Calculated properties

Task: estimate the RPBE result for CuGaW2O8 (P2) (remark: doubtful).
Answer: electron band mass 1.73 mₑ

Q: What does DFT-PBEsol give for Ca2TiGeN4 (I-4, #82) ([100] axis strained by -3%, remaining dimensions unchanged)?
A: The mean nearest-neighbor separation is 1.987 Å, the d_min(Ge–first shell) is 1.855 Å and the longest Ge–X distance (X = first-shell neighbor) is 1.866 Å.

Q: What does GFN1-xTB (tight binding) give for B20 cobalt monosilicide (remark: without LO-TO splitting)?
A: The highest-frequency Γ mode without LO–TO splitting is 411 1/cm.
In the lab, CoSi (P213) shows a highest zone-centre phonon of 423.4 cm⁻¹ (B20 cubic, single crystal, 40 K, inelastic neutron scattering).

Task: estimate the HSE06@PBE result for HfCl4 (P2/c) (-2% uniaxial strain along [001]).
Answer: theoretical band-gap energy 5.49 eV

Task: estimate the DFT-PBEsol result for CoCuAl2 (P4/mmm, #123).
Answer: Debye temperature (elastic) 519.4 K

Q: What does SevenNet-0 (machine-learned potential) give for Sr2ZrRuO6 (I4/m, #87) (remark: without LO-TO splitting)?
A: The highest-frequency Γ mode without LO–TO splitting is 748 1/cm.

Q: What does DFT-PBE give for Zn2SnO4 (dizinc stannate) (Pbam, #55)?
A: The electron band mass is 0.16 mₑ.
As measured, Zn2SnO4 (Fd-3m) has an electron mass of 0.23 m_e.

Task: estimate the DFT-PBEsol result for Na2InGa (F-43m).
Answer: enthalpy of formation -0.09 eV atom⁻¹

Task: estimate the DFT-PBEsol result for KSc2AgTe4 (P2/m, #10).
Answer: average first-shell bond length around the Te site 2.992 Å

Q: What does DFT (LDA) give for ordered GaAs0.5Sb0.5 (P3m1, #156)?
A: The enthalpy of formation is -0.18 eV atom⁻¹.

Q: What does DFT (LDA) give for ZnPbS2 (P4mm, #99)?
A: The mean Fermi velocity ⟨vF⟩ is 4.779 10⁵ m/s.

Task: estimate the LDA (VWN) result for AgCuCoSn (F-43m, #216) (under an applied pressure of 10 GPa).
Answer: electronic DOS in a window of about ±0.2 eV centered on the Fermi energy 0.674 states/eV per atom and mean Fermi velocity ⟨vF⟩ 4.884 10⁵ m/s

Q: What does MACE-MPA-0 (machine-learned potential) give for SrPbZrHfO6 (I-4, #82)?
A: The enthalpy of formation is -3.07 eV atom⁻¹.

Task: estimate the DFT-PBEsol result for PdCuAuIn (F-43m, #216) (under an applied pressure of 5 GPa).
Answer: electronic DOS in a window of about ±0.2 eV centered on the Fermi energy 0.313 states/eV per atom and mean Fermi velocity ⟨vF⟩ 11.52 10⁵ m/s

Q: What does DFT-PBE give for TaNb2P3 (Immm, #71)?
A: The cell volume per atom is 16.3 Å³ per atom.

Task: estimate the bond-order (force field) result for Cd2SeTe (P3m1).
Answer: bulk modulus B 41 GPa

Task: estimate the DFT-PBEsol result for Ta2NbWO8 (Imm2).
Answer: cell length a 6.953 Å, b lattice parameter 6.955 Å, unit-cell parameter c 5.715 Å, crystallographic density Dx 9.213 g/cm3, mean nearest-neighbor separation 1.993 Å and d_min(O–first shell) 1.965 Å

Q: What does DFT (LDA) give for a sheet of HfS2 (hafnium(IV) sulfide)?
A: The electron affinity is 5.55 eV.

Q: What does DFT-PBE give for Li2LaIn (Fm-3m, #225)?
A: The enthalpy of formation is -0.33 eV atom⁻¹.

Task: estimate the DFT-PBE result for Cs2ZrF4Br2 (P4/mmm, #123) (+2% [001] uniaxial strain).
Answer: E_strain 0.462 meV per atom and axial stress under uniaxial loading (tensile positive) 0.274 GPa

Task: estimate the HSE03 result for LaAlO3 (lanthanum aluminium oxide) (P3m1, #156).
Answer: theoretical band-gap energy 3.37 eV
Experimentally, LaAlO3 (rhombohedral perovskite, R-3c) has a band gap of 5.5 eV (single crystal, 300 K, VUV optical absorption).

Q: What does DFT-PBEsol give for wurtzite aluminium antimonide?
A: The cell volume per atom is 29.1 Å³ per atom.
Experiment gives AlSb (F-43m) a volume of 28.86 Å³/atom (diffraction).

Task: estimate the revPBE result for NiO (R-3m).
Answer: maximum site-projected spin moment 1.342 Bohr magnetons
Experimentally, it has an ordered moment of 1.8 μB (NaCl type, rhombohedrally distorted, for Ni).

Task: estimate the DFT-r2SCAN result for GeTiO4 (F-43m, #216) (-1.5% equibiaxial strain in (001)).
Answer: cell volume per atom 22.8 Å³ per atom